DFT results

I1 In1 Sb1 Sc1 (space group P$\bar{6}$m2, #187)
functional: PBE
density of states within about 0.2 eV of the Fermi level: 0.858 states/eV per atom

Ni1 S2 Sb1 Te2 (space group P$\bar{6}$m2, #187)
functional: LDA
density of states within about 0.2 eV of the Fermi level: 0.521 states/eV per atom

Co1 O1 Pd1 S1 (space group R3m, #160)
functional: PBEsol
remark: doubtful
density of states within about 0.2 eV of the Fermi level: 0.402 states/eV per atom

HfW2MoN2 (space group P4mm)
functional: rSCAN
density of states within about 0.2 eV of the Fermi level: 0.301 states/eV per atom

SnZnTe2 (space group R-3m)
functional: PBEsol+D3(BJ)
density of states within about 0.2 eV of the Fermi level: 0.323 states/eV per atom
mean Fermi velocity: 7.914 10⁵ m/s

NbS2 (space group P-3m1)
functional: LDA
density of states within about 0.2 eV of the Fermi level: 0.516 states/eV per atom
mean Fermi velocity: 5.094 10⁵ m/s

IrAg (space group P-6m2)
functional: SCAN
density of states within about 0.2 eV of the Fermi level: 0.993 states/eV per atom

CuAl (space group P-6m2)
functional: rVV10
density of states within about 0.2 eV of the Fermi level: 0.249 states/eV per atom
mean Fermi velocity: 8.595 10⁵ m/s

cerium monotelluride (space group Fm$\bar{3}$m, #225)
functional: SCAN
remark: doubtful: the cell isn't fully relaxed
density of states within about 0.2 eV of the Fermi level: 2.969 states/eV per atom
mean Fermi velocity: 1.154 10⁵ m/s
spin polarisation near the Fermi level: 84.70 %
largest spin moment on one atom: 1.151 μB
experimental value: ordered moment 0.3 μB (for Ce, at a low temperature)

AuTa (space group P4/mmm), on the lattice of AuCu
functional: PBEsol
density of states within about 0.2 eV of the Fermi level: 0.677 states/eV per atom
mean Fermi velocity: 6.192 10⁵ m/s
shear modulus (Hill average): 127.1 GPa
Young's modulus (Hill average): 349.6 GPa
elastic constant C11: 520.4 GPa
elastic constant C12: 387.2 GPa

Cl6 K1 Na1 W1 (space group F$\bar{4}$3m, #216)
functional: revPBE
density of states within about 0.2 eV of the Fermi level: 1.045 states/eV per atom

Hf1 Pd1 Si1 W1 (space group Pmmm, #47), on the lattice of HfWSiGe
functional: r2SCAN
density of states within about 0.2 eV of the Fermi level: 0.593 states/eV per atom
mean Fermi velocity: 3.562 10⁵ m/s

La2Au4GaSb (space group R-3m), -1.2% biaxial strain in the (10-10) plane
functional: PW91
remark: doubtful
density of states within about 0.2 eV of the Fermi level: 0.400 states/eV per atom

Al1 Co1 Cu1 (space group F$\bar{4}$3m, #216)
functional: PBEsol
density of states within about 0.2 eV of the Fermi level: 0.832 states/eV per atom
mean Fermi velocity: 3.067 10⁵ m/s
Drude plasma energy (mean over directions): 4.166 eV
resistivity times mean free path, ρλ (mean over directions): 10.70 10⁻¹⁶ Ω m²

NbSnS4, sheet, +1.5% uniaxial strain in its plane, at right angles to a shortest lattice vector
functional: r2SCAN
density of states within about 0.2 eV of the Fermi level: 0.429 states/eV per atom

Ta2PdS6, sheet, +0.8% biaxial strain in its plane
functional: PBE
density of states within about 0.2 eV of the Fermi level: 0.157 states/eV per atom
energy relative to the unstrained cell: 1.433 meV/atom
mean in-plane stress, positive in tension: 0.909 N/m

Re1 S1 Te1 (space group P$\bar{6}$m2, #187)
functional: LAK
density of states within about 0.2 eV of the Fermi level: 0.470 states/eV per atom
spin polarisation near the Fermi level: 43.97 %
largest spin moment on one atom: 1.134 μB

Ta2TiVC4 (space group Pmmm)
functional: PBEsol
density of states within about 0.2 eV of the Fermi level: 0.375 states/eV per atom

1T-FeCl2 (space group P-3m1)
functional: PBE
density of states within about 0.2 eV of the Fermi level: 0.759 states/eV per atom
mean Fermi velocity: 1.592 10⁵ m/s
spin polarisation near the Fermi level: -100 %
largest spin moment on one atom: 3.522 μB
experimental value: FeCl2 (hexagonal, R-3m): ordered moment 4.4 μB (for Fe, neutron diffraction)

Hf1 Re1 S2 Se2 (space group P$\bar{6}$m2, #187)
functional: r2SCAN
density of states within about 0.2 eV of the Fermi level: 0.401 states/eV per atom

Li1 Na1 Nb1 S2 (space group P3m1, #156)
functional: vdW-DF-cx
density of states within about 0.2 eV of the Fermi level: 0.450 states/eV per atom

HfTaC2 (space group R-3m)
functional: PBE
density of states within about 0.2 eV of the Fermi level: 0.283 states/eV per atom
mean Fermi velocity: 7.390 10⁵ m/s
Drude plasma energy (mean over directions): 6.213 eV
Drude plasma energy (in the basal plane): 6.104 eV
Drude plasma energy (along c): 6.427 eV
resistivity times mean free path, ρλ (mean over directions): 10.21 10⁻¹⁶ Ω m²

Nb3 W3 Zn4 (space group Amm2, #38)
functional: PBEsol
density of states within about 0.2 eV of the Fermi level: 0.401 states/eV per atom

RuCuGa4 (space group Pmmm)
functional: r2SCAN
density of states within about 0.2 eV of the Fermi level: 0.328 states/eV per atom